When TiO2 (P42/mnm) is measured, the volume is 10.41 Å³/atom (diffraction).
Task: estimate the rigid-ion Morse (force field) result for TiO2 (titanium(IV) oxide) [#194].
Answer: volume 23.3 Å³ per atom

Task: estimate the PET-OMat-S+D3(BJ) (machine-learned potential) result for Bi2As2Se3Te3 [Cm] (remark: without LO-TO splitting).
Answer: highest Γ-point phonon frequency 229 cm^-1

Q: What does PET-OMat-S (machine-learned potential) give for Cr4AlSnC2 [#187]?
A: The bulk modulus B_0 is 142 GPa.

Q: What does DFT-LDA give for SrMn2SbBi [#156]?
A: The net magnetic moment μ is 0.00 μB per atom.

Task: estimate the DFT (PBE) result for cubic strontium zirconium trioxide (+2% (111) biaxial strain).
Answer: hole effective mass (harmonic mean over directions) 1.354 m₀, strain energy per atom 9.439 meV/atom and average in-plane stress (σ_xx + σ_yy)/2 (tensile > 0) 5.289 GPa

Experimentally, Y2CoGa8 (P4/mmm) has a = 4.226, c = 11.04 Å (Ho2CoGa8 type).
Task: estimate the DFT (PBE) result for Y2CoGa8 [#123].
Answer: cell length a 4.245 Å, c-axis length 11.15 Å, density ρ 6.567 g/cc and ⟨d_NN⟩ 2.763 Å

Task: estimate the DFT (PBE) result for Cu3TaSe2S2 [#35] (+2% (001) biaxial strain).
Answer: strain energy per atom 6.085 meV/atom and average in-plane stress (σ_xx + σ_yy)/2 (tensile > 0) 1.760 GPa

When CaSnO3 (Pnma) is measured, the band gap is 4.6 eV (powder, diffuse reflectance).
Task: estimate the HSE06@PBE result for cubic perovskite CaSnO3 [Pm-3m].
Answer: computed energy band gap 3.51 eV

Measurements on unstrained SrTiO3 (Pm-3m) find a volume of 11.91 Å³/atom (diffraction).
Task: estimate the DFT (PBEsol) result for cubic strontium titanium trioxide [#221] (+3% (001) biaxial strain).
Answer: volume 12.3 Å³ per atom

Task: estimate the DFT-LDA result for 2H-copper aluminum dioxide.
Answer: computed energy band gap 2.00 eV

Q: What does DFT-LDA give for HfTi3Si2Ge2 [Pm] (+1% uniaxial strain along [100])?
A: The computed energy band gap is 0.00 eV.

Task: estimate the PET-MAD-S 1.6+D3(BJ) (machine-learned potential) result for InAl2As3 [#119].
Answer: ΔE_f -0.51 eV per atom

Q: What does DFT (PBE) give for ordered GaP0.5As0.25Sb0.25 [#25] (+1% (100) biaxial strain)?
A: The strain energy per atom is 1.907 meV/atom and the average in-plane stress (σ_xx + σ_yy)/2 (tensile > 0) is 1.332 GPa.

Task: estimate the r2SCAN meta-GGA result for ordered Sc0.5In0.5N [#12].
Answer: computed minimum direct energy gap 1.709 eV

Q: What does MACE-MPA-0 (machine-learned potential) give for KLaRu2O6 [I-42m] (-0.75% biaxial strain in the (001) plane)?
A: The volume is 12.4 Å³ per atom.

Q: What does MEAM (force field) give for Li [Fm-3m] (+1% biaxial strain in the (111) plane)?
A: The strain energy per atom is 0.375 meV/atom and the average in-plane stress (σ_xx + σ_yy)/2 (tensile > 0) is 0.277 GPa.

Q: What does DFT (PBEsol) give for PbTi3O4H6 [#225] (under 12 GPa)?
A: The cell length a is 9.850 Å, the density ρ is 5.851 g/cc, the ⟨d_NN⟩ is 1.950 Å and the average nearest-neighbor distance at the 8-coordinate Ti site is 1.945 Å.

Q: What does DFT (PBEsol) give for ordered LaMg1.5Cd2.5 [#38]?
A: The mean density of states in a window of roughly ±0.2 eV centred on E_F is 0.687 states/eV per atom.

Q: What does MACE-MPA-0 (machine-learned potential) give for ZrCo2H4 [#88]?
A: The C44 is 61.45 GPa.

Task: estimate the DFT (PBEsol) result for SnGe2O6 [#15] (-0.5% (001) biaxial strain).
Answer: volume 13.3 Å³ per atom

As measured, AgCl (Fm-3m) has an electron mass of 0.43 m_e (polaron).
Q: What does DFT-LDA give for AgCl (silver monochloride) [#186]?
A: The electron band mass is 0.24 m₀.

Q: What does SCAN give for ordered Ga0.5Al0.5Sb [#8] (ordering with Cm symmetry, 56% of pairs unlike) (remark: doubtful: it includes the strain energy of another functional's geometry)?
A: The ΔE_f is -0.18 eV per atom.

Task: estimate the SevenNet-l3i5 (machine-learned potential) result for ordered In0.25Ga0.75N [#115] (+2.4% (001) biaxial strain) (remark: without LO-TO splitting).
Answer: highest Γ-point phonon frequency 611 cm^-1

Q: What does r2SCAN meta-GGA give for Sc2Ta2Al3 [#191] (-0.5% (0001) biaxial strain)?
A: The mean density of states in a window of roughly ±0.2 eV centred on E_F is 0.535 states/eV per atom.